DFT results

chalcopyrite CuInSe₂ [I4̄2d], +2.4% biaxial strain in the (110) plane
functional: GGA-PBEsol
volume: 24.7 Å³ per atom
measured: unstrained CuInSe2 (I-42d): volume = 24.26 Å³/atom (diffraction)

Na₂LaScSeS₃ [Pm]
functional: AM05
volume: 23.4 Å³ per atom

Lu₂SiS [R3̄m], on the lattice of Sc2SiS
functional: GGA-PBEsol
lowest optical phonon at the zone centre (negative if imaginary): 120.7 cm⁻¹

W₂IrRu [P4/mmm]
functional: PET-OMAD-S (machine-learned potential)
remark: without LO-TO splitting
highest zone-center phonon: 196 cm⁻¹

LiSr₂AuO₄ [P4/mmm]
functional: PBEsol+U+D3(BJ)
hole mass (harmonic mean over directions): 1.316 m_e

ordered Zn₀.₅Cd₀.₅HOF [Pm]
functional: GGA-PBEsol
lowest optical phonon at the zone centre (negative if imaginary): 68.25 cm⁻¹
mean electronic relative permittivity: 3.187
long-wavelength refractive index (mean over directions): 1.785

ordered Ge₀.₇Si₀.₃ [R3m], +2.4% biaxial strain in the (11-20) plane
functional: MACE-MPA-0 (machine-learned potential)
volume: 23.2 Å³ per atom

CaMnF₆ [R3̄], +0.5% biaxial strain in the (0001) plane
functional: HSE06
lattice constant a: 5.581 Å
lattice constant c: 14.03 Å
density: 2.752 g/cm³
mean distance to the nearest neighbour: 1.857 Å
shortest distance from F to its first shell of neighbours: 1.799 Å
longest distance from F to its first shell of neighbours: 1.799 Å
measured: unstrained CaMnF6 (LiSbF6 type, R-3): a = 5.21, c = 14.13 Å, density = 3.07 g/cm³ (powder, X-ray density)

TaRh2B4 [Immm]
functional: r²SCAN
density: 10.78 g/cm³
mean distance to the nearest neighbour: 2.021 Å
lattice constant a: 3.130 Å
lattice constant b: 3.276 Å
lattice constant c: 12.91 Å
mean distance from the Rh site to its 7 nearest neighbours: 2.269 Å

AgAuCdGeTe4 [I-4]
functional: r²SCAN
formation energy: -0.18 eV per atom

SrZn2Cl6 [C2/m]
functional: AM05
remark: doubtful: it includes the strain energy of another functional's geometry
formation energy: -1.59 eV per atom

YScCS [R3m]
functional: r2SCAN+SOC
remark: doubtful: the gap is so narrow that the bands may be crossed or inverted
computed band gap: 0.02 eV

HfSi2GeO8 [Cmm2]
functional: r²SCAN
formation energy: -2.70 eV per atom

ordered Ba₂NBr₀.₅I₀.₅ [R3̄m]
functional: LDA
hole mass (harmonic mean over directions): 1.193 m_e

cubic GaN, +1.5% shear strain between [110] and [001]
functional: PET-MAD-S 1.6 (machine-learned potential)
energy relative to the unstrained cell: 1.287 meV/atom
shear stress: 2.409 GPa

Sr₂NiAuP₂ [P6̄m2]
functional: PBEsol+SOC
computed band gap: 0.00 eV

MgZnHgO₃ [P2/m]
functional: GGA-PBEsol
remark: without LO-TO splitting
highest zone-center phonon: 676 cm⁻¹

ZrFe₄Au [F4̄3m], -1% biaxial strain in the (001) plane
functional: GGA-PBEsol
lowest optical phonon at the zone centre (negative if imaginary): 123.7 cm⁻¹

LaHBrI [P63mc]
functional: DD-PBE0
computed smallest direct gap: 5.006 eV

Cs₂MgSnCl₆ [Fm3̄m]
functional: PET-MAD-S 1.6 (machine-learned potential)
bulk modulus: 29 GPa

Cr₅NiPt₂N₂ [I4/mmm]
functional: GGA-PBEsol
remark: doubtful
volume: 11.0 Å³ per atom

KAlS₂ [R3̄m]
functional: LDA
formation energy: -1.35 eV per atom

Cd4SSe2Te [Pmm2]
functional: GGA-PBEsol
formation energy: -0.52 eV per atom

WMoRu3Ag3 [Amm2]
functional: GGA-PBEsol
remark: without LO-TO splitting
highest zone-center phonon: 234 cm⁻¹